{"formula": "MnCrP₂", "sg": "#194", "case": "at the lattice parameters of MnWP₂", "xc": "r2SCAN-L", "density of states N(E) averaged over approximately EF ± 0.2 eV [states/eV per atom]": 0.715, "spin polarisation near the Fermi level [%]": -20.65, "maximum local spin moment [Bohr magnetons]": 2.549}
{"formula": "CdHg₃Zn₄Se₈", "sg": "#156", "case": "ε_biax = +1.6% in the (101̄0) plane, all other strains zero", "xc": "Hartree-Fock", "strain energy Es [meV atom⁻¹]": 5.400, "average in-plane stress (σxx + σyy)/2 (tensile > 0) [GPa]": 1.863}
{"formula": "PdCo₂Pt₅Ni₂", "sg": "#10", "case": "+2% [100] uniaxial strain, lateral dimensions fixed", "xc": "HSE06", "computed energy band gap [eV]": 0.0}
{"formula": "Hf₄S", "sg": "#221", "xc": "MACE-MPA-0 (machine-learned potential)", "remark": "without LO-TO splitting", "ω_max(Γ) [cm-1]": 393}
{"formula": "Ba₃IrO₆", "sg": "#12", "xc": "mBEEF", "remark": "doubtful: it includes the strain energy of another functional's geometry", "formation energy per atom [eV atom⁻¹]": -2.2}
{"formula": "Mn6CoPtNi4", "sg": "Amm2", "xc": "PBEsol", "ρ [g/cm³]": 9.272, "average nearest-neighbor distance [angstrom]": 2.490, "a [angstrom]": 2.914, "unit-cell parameter b [angstrom]": 5.739, "lattice constant c [angstrom]": 17.53, "⟨dNN⟩ (Mn site, 12-fold coordination) [angstrom]": 2.627}
{"formula": "cubic antiperovskite Ca₃GeO", "xc": "PET-OMAD-S (machine-learned potential)", "volume [Å³/atom]": 20, "experimental value": "volume 21.14 Å³/atom (diffraction)"}
{"formula": "Zr₈Co₃Cu", "sg": "#21", "xc": "r2SCAN", "volume [Å³/atom]": 18}
{"formula": "C4H11NO2S", "sg": "Pmn21", "xc": "HISS", "average electron effective mass [m_0]": 1.05}
{"formula": "Sr₂ZnPAs", "sg": "#36", "case": "pressurized to 4 GPa", "xc": "r2SCAN", "volume [Å³/atom]": 24}
{"formula": "GaAl3BP5", "sg": "R3m", "case": "+1% biaxial strain in the (10-10) plane", "xc": "r2SCAN", "lattice constant c [angstrom]": 46.75, "ρ [g/cm³]": 2.764, "average nearest-neighbor distance [angstrom]": 2.249, "min. B–1NN distance [angstrom]": 1.981, "first-shell B bond distance (max.) [angstrom]": 1.981, "lattice strain perpendicular to the (101̄0) planes [%]": -0.634}
{"formula": "BAl₃Sb₂As₂", "sg": "#35", "xc": "SCAN", "remark": "doubtful: it includes the strain energy of another functional's geometry", "formation energy per atom [eV atom⁻¹]": -0.1}
{"formula": "Y₃ScS₄", "sg": "#221", "xc": "SevenNet-l3i5 (machine-learned potential)", "formation energy per atom [eV atom⁻¹]": -2.0}
{"formula": "Hf₂CN₄", "sg": "#164", "case": "(0001)-plane biaxial strain: +3%", "xc": "PBEsol", "computed energy band gap [eV]": 2.4}
{"formula": "Sc₂MnTeO₈", "sg": "#65", "case": "without spin polarization", "xc": "r2SCAN", "remark": "doubtful: two programs disagree under PBEsol", "power reflection coefficient at 589 nm [%]": 30.07, "index of refraction n for 589 nm light": 3.072, "extinction coefficient k at 589 nm": 0.995, "index of refraction n for 193 nm light": 2.362}
{"formula": "Mn₃FeGe₂F₁₂", "sg": "#5", "xc": "r2SCAN+rVV10", "maximum local spin moment [Bohr magnetons]": 4.337}